First-principles data

Task: estimate the DFT-HSE06 result for AlAuTe4Zn2 [I-42m].
Answer: theoretical VBM–CBM gap 1.7 eV

Task: estimate the DFT-r2SCAN result for Au2In3 [P63/mmc].
Answer: theoretical VBM–CBM gap 0.0 eV

Task: estimate the DFT-r2SCAN result for B2F2O3Sr [P31m].
Answer: theoretical VBM–CBM gap 8.1 eV

Q: What does optB86b-vdW give for 1T-Se2Ti [P-3m1]?
A: The theoretical VBM–CBM gap is 0.0 eV.
When Se2Ti (P-3m1) is measured, the band gap is 0.08 eV (1T, normal (undistorted) phase, single crystal, ARPES).

Q: What does DD-RSH-CAM with spin-orbit coupling give for β-O3PbTe?
A: The theoretical VBM–CBM gap is 4.4 eV.

Q: What does DFT-HSE06 give for wurtsalt ZnZrN2 [P3m1]?
A: The theoretical VBM–CBM gap is 3.2 eV.

Task: estimate the DFT-HSE06 result for Na2S3ScSeY [R3m].
Answer: theoretical VBM–CBM gap 2.5 eV

Q: What does DFT-HSE06 give for K4Mg2Si4TiZr [P-42m]?
A: The theoretical VBM–CBM gap is 0.7 eV.

Task: estimate the DFT-HSE06 result for GaGe2Si4As [C2/m].
Answer: theoretical VBM–CBM gap 0.4 eV

Task: estimate the DD-RSH-CAM with spin-orbit coupling result for BCdCuS3 [Cc].
Answer: theoretical VBM–CBM gap 2.6 eV

Q: What does DFT-PBEsol give for HoScZn [Pnma] (remark: 4f levels left out)?
A: The theoretical VBM–CBM gap is 0.0 eV.

Q: What does DD-r2SCANH with spin-orbit coupling give for GeLi3Rh3Sn2TiZr2 [Imm2]?
A: The theoretical VBM–CBM gap is 1.7 eV.

Task: estimate the DFT-HSE06 result for ordered InSe0.25S0.75 [Pm].
Answer: theoretical VBM–CBM gap 1.6 eV

Q: What does DFT-r2SCAN give for Cu2ZnGeTe4 [I-4]?
A: The theoretical VBM–CBM gap is 0.0 eV.

Task: estimate the TASK result for Ge3In2S2Si [P3m1].
Answer: theoretical VBM–CBM gap 1.5 eV

Task: estimate the DFT-HSE06 result for CsBiO3 [P63/mmc].
Answer: theoretical VBM–CBM gap 2.8 eV